Simulation summary

When Hf4AsGeN2 (space group P-6m2) is calculated with OFR2, the calculated band gap is 0.00 eV. We ran HISS on lanthanum orthoantimonate (LaSbO4) (space group C2/c) and found that its calculated band gap is 5.43 eV. When Sn4C3Ge (space group I-42m) is calculated with SCAN0, the calculated band gap is 0.76 eV. We ran WC on ordered Zr0.5Ti0.5GeO4 (space group Immm) and found that its calculated band gap is 1.38 eV. We ran optB88-vdW on YCuOS (space group R-3m) and found that its calculated band gap is 1.75 eV. We ran RS-DDH on TlSrSCl (space group R3m) (on the lattice of KSrSCl) and found that its calculated band gap is 3.64 eV. When MoSeTe (space group R3m) (+1.5% biaxial strain in the (0001) plane) is calculated with DFT-HSE06, the calculated band gap is 1.02 eV. We ran DFT-HSE06 on trigonal barium disilicide (space group P-3m1) (pressurized to 1 GPa) and found that its calculated band gap is 0.00 eV. In the lab, BaSi2 (Pnma) at ambient pressure shows a band gap of 1.24 eV (diffuse reflectance). We ran r2SCAN+D3(BJ) on PtNiS4 (space group P2/m) and found that its calculated band gap is 0.00 eV. We ran DFT (LDA) on AlBP2 (space group P-4m2) and found that its calculated band gap is 0.46 eV. When monoclinic lanthanum niobate is calculated with DFT-r2SCAN, the calculated band gap is 4.32 eV. Experimentally, it has a band gap of 4.35 eV (monoclinic fergusonite, powder, UV-vis diffuse reflectance). We ran HISS on barium titanium sulfide (BaTiS3) (space group P4mm) and found that its calculated band gap is 0.70 eV. Experimentally, BaTiS3 (hexagonal room-temperature phase, P63cm) has a band gap of 0.3 eV (300 K, scanning tunnelling spectroscopy). When Li2MgHgF6 (space group R3) (+3% uniaxial strain along [0001]) is calculated with M06-2X, the calculated band gap is 8.57 eV. We ran v2-sregTM on rocksalt magnesium sulfide (space group Fm-3m) and found that its calculated band gap is 3.15 eV. When Th2NAsO (space group P3m1) (+0.5% (0001) biaxial strain) is calculated with PBE0, the calculated band gap is 2.24 eV. When Li2TiN2 (space group P-3m1) (+2.4% [1-100] uniaxial strain, lateral dimensions fixed) is calculated with DFT-HSE06, the calculated band gap is 1.88 eV. We ran DFT-HSE06 on Ba2NiPdO6 (space group P-3m1) and found that its calculated band gap is 3.03 eV. When CdIn2SeTe3 (space group P1) is calculated with GW (G0W0@r2SCAN), the calculated band gap is 1.80 eV. We ran DFT-HSE06 on RbMgRhCl6 (space group P312) and found that its calculated band gap is 3.62 eV. When magnesium oxide (MgO) (space group P42/mnm) (uniaxial strain ε = -1.5% along [110]) is calculated with DD-r2SCANH, the calculated band gap is 7.01 eV. As measured, unstrained MgO (phase not stated) has a band gap of 7.8 eV (bulk value, approximate). When MgLa2O4 (space group Cmce) is calculated with optB88-vdW, the calculated band gap is 3.40 eV. When r-BN (space group R3m) (+1.5% biaxial strain in the (0001) plane, other dimensions held) is calculated with rev-vdW-DF2, the calculated band gap is 3.97 eV. When unstrained BN (3-layer polytype, R3m) is measured, the optical gap is 5.95 eV (8 K, micro-photoluminescence). When KSeAsS (space group Cc) is calculated with GW (G0W0@r2SCAN), the calculated band gap is 2.80 eV. When Zn2Cu (space group P4/nmm) (-1.2% (001) biaxial strain) is calculated with DFT (LDA), the calculated band gap is 0.00 eV.